Simulation summary

[HSEsol] B1 lithium chloride: θ_Debye = 439 K [experiment: Debye temperature 420 K (from measurements near half the Debye temperature)]
[r2SCAN] rock-salt AgBr in Fm-3m: θ_Debye = 144 K [experiment: Debye temperature 144 K (298 K, calorimetric, room temperature fit)]
[r2SCANh] BaMn2As2 (barium manganese arsenide) in I4/mmm, #139: θ_Debye = 262 K [experiment: Debye temperature 246 K (tetragonal ThCr2Si2-type, calorimetric, low-temperature heat capacity)]
[B3LYP] rock salt rubidium bromide in Fm-3m, #225: θ_Debye = 135 K [experiment: Debye temperature 135 K (NaCl structure, 298 K, from Debye-Waller factors, X-ray/neutron diffraction or Mossbauer)]
[HSEsol] B2 GdRh: θ_Debye = 221 K [experiment: Debye temperature 198 K (CsCl type, polycrystal, calorimetric, heat pulse calorimetry)]
[HSEsol] 1T-NiTe2 in P-3m1: θ_Debye = 242 K
[r2SCANh] Ti3AlC2 in P63/mmc: θ_Debye = 823 K [experiment: Debye temperature 765 K (312 MAX phase, calorimetric)]
[HSEsol] SrAuSi3 in I4mm, #107: θ_Debye = 343 K [experiment: Debye temperature 410 K (polycrystal, calorimetric, low-temperature specific heat)]